Computed values

rhombohedral InGaCdO4 (indium gallium cadmium oxide) (R3m); PBE; lowest optical phonon frequency at Γ (imaginary shown as negative) 64.91 1/cm
PbMgSe2 (R-3m), at 1 GPa; r2SCAN; hole effective mass m_h* harmonically averaged over directions 0.279 m_e
tetragonal TiPdGe (titanium palladium germanide) (P4/nmm); PBEsol; ΔH_f -0.48 eV per atom
monoclinic Ge4Se3Te (Pm), -1% biaxial strain in the (001) plane; LDA; calculated minimum vertical band gap 0.743 eV
monoclinic AuCrO2 (gold chromium oxide) (C2/m); AM05+U; total magnetic moment per atom 0.00 μ_B/atom
NaInBr4 (R-3m); rev-vdW-DF2; ΔH_f -1.13 eV per atom
triclinic CuFeV4O12 (copper iron vanadium oxide) (P-1); r2SCAN; total magnetic moment per atom 0.28 μ_B/atom
HfSeO, 2D sheet; RPBE; calculated minimum vertical band gap 1.806 eV
trigonal CdZnTe2 (cadmium zinc telluride) (P3m1); r2SCAN; mean atomic volume 31.9 Å³ per atom
rhombohedral HfZr3S8 (hafnium zirconium sulfide) (R-3m); CHGNet 0.3.0 (machine-learned potential); mean atomic volume 20.4 Å³ per atom
hexagonal Mn2AsCl (P-6m2); MACE-MPA-0 (machine-learned potential); ΔH_f -0.28 eV per atom
tetragonal K2CoPtF6 (potassium cobalt platinum fluoride) (P4/mmm); LDA (remark: doubtful: it includes the strain energy of another functional's geometry); ΔH_f -1.96 eV per atom
rhombohedral Gd2MnAlO6 (gadolinium manganese aluminum oxide) (R-3), at 16 GPa; PBE; calculated bandgap 0.00 eV
hexagonal intermetallic Li7Mg (P-6m2), +2.4% biaxial strain in the (0001) plane; MACE-MPA-0 (machine-learned potential); mean atomic volume 20.9 Å³ per atom
monoclinic ZrTi2GeO8 (P2); rigid-ion Morse (force field); mean atomic volume 11.8 Å³ per atom
tetragonal Mg4SeTe3 (P-4m2), +1.5% biaxial strain in the (100) plane; PBE (remark: without LO-TO splitting); highest Γ-point phonon frequency 292 1/cm
monoclinic InCu7O4 (indium copper oxide) (P2/m); PBE (remark: doubtful: the gap is so narrow that the bands may be inverted); hole effective mass m_h* harmonically averaged over directions 0.898 m_e
monoclinic InAuS3 (indium gold sulfide) (C2/c), +2.4% biaxial strain in the (100) plane; PBE; electron effective mass m* 0.73 m_e
Sn2GeSi (Pmm2), +2% biaxial strain in the (001) plane, other dimensions held; GFN1-xTB (tight binding); E_strain 10.02 meV/atom; avg. in-plane stress (+ = tension) 2.776 GPa
rhombohedral Cs4HfPbCl12 (cesium hafnium lead chloride) (R-3m); PBE; mean atomic volume 34.5 Å³ per atom
α-GeTe (R3m); PBE; mean atomic volume 28.4 Å³ per atom; vs expt.: GeTe (Fm-3m): volume 26.81 Å³/atom (diffraction)
trigonal MgGeNP (P3m1); PBE+SOC; electron effective mass m* 0.30 m_e
rhombohedral In3AlAs4 (indium aluminum arsenide) (R3m); PBE; crystallographic density D_x 4.975 g cm⁻³; average nearest-neighbor distance ⟨d_NN⟩ 2.598 angstrom; a 4.293 angstrom; lattice constant c 42.10 angstrom; average distance from the As site to its first coordination shell 2.627 angstrom
TlPbI3 (Pm-3m), at 4 GPa; MS2; mean atomic volume 41.4 Å³ per atom; vs expt.: TlPbI3 (Cmcm) at ambient pressure: volume 40.81 Å³/atom (diffraction)
trigonal MgCd2PAs (P3m1), +3.6% uniaxial strain along [11-20]; PBE; mean atomic volume 22.3 Å³ per atom
NiMn (P4/mmm), on the lattice of IrMn; SevenNet-0 (machine-learned potential); elastic tensor component C44 9.31 GPa; isotropic Poisson ratio (VRH) 0.440; longitudinal sound velocity v_l (polycrystalline) 4.001 km s⁻¹; shear sound speed (polycrystalline) 1.307 km s⁻¹; elastic-constant Debye temperature T_D 188.5 K; vs expt.: unstrained NiMn (L1_0, P4/mmm): Debye temperature 422 K (calorimetric, low-temperature specific heat)
hexagonal intermetallic Zr3Bi (P63/mmc); LDA; calculated bandgap 0.00 eV; vs expt.: Zr3Bi (A15, Pm-3n): band gap 0 eV (a metal, no gap)
CuBiO2 (P4mm); MACE-MPA-0 (machine-learned potential); elastic tensor component C44 8.78 GPa
orthorhombic Pt2NiSi6 (platinum nickel silicide) (Immm); optB88-vdW; calculated bandgap 0.00 eV
LuNbO4 (P21); SevenNet-0+D3(BJ) (machine-learned potential); mean atomic volume 11.7 Å³ per atom
tetragonal CaB12Si (P4/mmm); SevenNet-l3i5 (machine-learned potential); lowest optical phonon frequency at Γ (imaginary shown as negative) -265.1 1/cm
tetragonal B5P2As2Sb (I-4m2); PW91; calculated minimum vertical band gap 0.401 eV